| Formula | Space group | System | experimental value | Method | Remark | Result |
|---|---|---|---|---|---|---|
| Cd2STe | P3m1 | - | - | PBE | - | formation energy -0.50 eV per atom |
| AlBN2 | - | sheet | - | PBE0@PBE | - | ionization potential 6.67 eV |
| Zr2HfGeSi2N8 | Cm | - | - | PBEsol | - | calculated smallest valence-to-conduction band gap at the same k-point 0.874 eV |
| CdCoSeTe | Cm | - | - | PET-OMat-S (machine-learned potential) | - | Voigt–Reuss–Hill shear modulus 11.89 GPa; Hill-averaged Young's modulus 32.23 GPa; highest Γ-point phonon frequency of the simulation cell 214.4 1/cm; Hill-averaged Poisson ratio 0.355; v_L (polycrystal) 3.074 km s⁻¹; polycrystalline transverse sound velocity 1.458 km s⁻¹ |
| BiAsSb6Se12 | Pm | (001)-plane biaxial strain: -0.5% | - | PBE+D3(BJ) | - | strain energy per atom 0.388 meV per atom; direction-averaged in-plane stress σ_ip (positive for tension) -0.467 GPa |
| MgPbO2 | P4/nmm | - | - | PBEsol | - | conduction-band effective mass 0.38 m₀ |
| NbMo3S8 | P-6m2 | +1.5% strain applied along the [0001] axis | - | GFN1-xTB (tight binding) | doubtful: it relaxed to a cell whose proportions differ from the given one's by over 8% | density of states within about 0.4 eV of the Fermi energy 0.227 states/eV per atom; strain energy per atom 0.986 meV per atom; uniaxial tensile stress (negative in compression) 1.156 GPa |
| RbCdF3 | Pm-3m | - | - | r²SCAN | - | calculated smallest valence-to-conduction band gap at the same k-point 5.051 eV |
| GeZnO2 | P3m1 | - | - | r²SCAN | - | lowest optical-branch frequency at the BZ center (negative for an imaginary mode) 60.59 1/cm |
| B2AlAs3 | Imm2 | - | - | SevenNet-l3i5 (machine-learned potential) | - | average volume per atom 16.1 Å³ per atom |
| Sr2Zn3O5 | Immm | at a pressure of 4 GPa | - | PET-OMat-S (machine-learned potential) | - | average volume per atom 13.0 Å³ per atom |
| AuCs | Pm-3m | - | - | PET-OMAD-S (machine-learned potential) | - | Voigt–Reuss–Hill shear modulus 8.30 GPa; Hill-averaged Young's modulus 21.08 GPa; single-crystal elastic constant C11 23.45 GPa; single-crystal elastic constant C12 11.18 GPa; single-crystal elastic constant C44 10.16 GPa; Hill-averaged Poisson ratio 0.270 |
| Ge6SSe3Te2 | C2/m | at a pressure of 4.5 GPa | - | r²SCAN | - | average volume per atom 21.7 Å³ per atom |
| Na2MgHg | P63/mmc | - | - | PET-MAD-S 1.6 (machine-learned potential) | - | bulk modulus 21 GPa |
| PtPd3Si4 | Pm | (010)-plane biaxial strain: +3.6% | - | r²SCAN | - | calculated VBM–CBM gap 0.00 eV |
| HfNbAlC | P3m1 | - | - | r²SCAN | - | density of states within about 0.4 eV of the Fermi energy 0.315 states/eV per atom |
| Ti3InN | Pm-3m | +2.25% uniaxial strain along [110] | - | HSE03 | - | calculated VBM–CBM gap 0.00 eV |
| Sr2CuCl4I2 | I4/mmm | at a pressure of 3 GPa | - | PBE | - | density of states within about 0.2 eV of the Fermi energy 0.351 states/eV per atom |
| RuCu | Cmmm | - | - | PET-OMat-S (machine-learned potential) | without LO-TO splitting | maximum zone-center phonon frequency (no LO-TO splitting) 242 1/cm |
| CsLiCrO4 | F-43m | - | - | SevenNet-l3i5 (machine-learned potential) | without LO-TO splitting | maximum zone-center phonon frequency (no LO-TO splitting) 893 1/cm |
| InAlSe3 | R32 | - | - | MACE-MPA-0+D3(BJ) (machine-learned potential) | - | lowest optical-branch frequency at the BZ center (negative for an imaginary mode) 49.26 1/cm |
| InBAsSb | Pmm2 | at a pressure of 1.5 GPa | - | r²SCAN | - | density of states within about 0.2 eV of the Fermi energy 0.366 states/eV per atom; Fermi-surface average of v_F 7.315 10⁵ m/s |
| TiPBr | - | sheet, uniaxial strain of -1.5% in the sheet plane, transverse to the shortest primitive vector | - | PBEsol | - | vacuum work function 5.46 eV |
| cubic perovskite CaSnO3 | Pm-3m | - | - | PBE | - | formation energy -2.01 eV per atom |
| antifluorite Rb2Se | Fm-3m | at 1 GPa | Rb2Se (Fm-3m) at ambient pressure: volume 42.97 Å³/atom (diffraction) | PBEsol | - | average volume per atom 39.6 Å³ per atom |
| cubic perovskite PbSnO3 | - | - | - | PBE | - | bulk modulus 142 GPa |
| Li2WO4 | Fd-3m | (001)-plane biaxial strain: -1.2% | unstrained Li2WO4 (C2/c): volume 10.36 Å³/atom (diffraction) | PBEsol | - | average volume per atom 10.6 Å³ per atom |
| InBNP | R3m | - | - | PBEsol | - | lowest optical-branch frequency at the BZ center (negative for an imaginary mode) 140.1 1/cm |
| MoCr2Si6 | C222 | (001)-plane biaxial strain: -2.4% | - | PET-OMAD-S+D3(BJ) (machine-learned potential) | - | average volume per atom 11.4 Å³ per atom |
| Cs2LiBiCl6 | P4/mmm | - | - | LDA | - | formation energy -1.72 eV per atom |
| Ta3Nb4N7 | C2/m | - | - | PBEsol | - | density of states within about 0.4 eV of the Fermi energy 0.388 states/eV per atom |
| Sn2S3Se | Ima2 | (001)-plane biaxial strain: +1% | - | PBEsol | - | average volume per atom 24.3 Å³ per atom |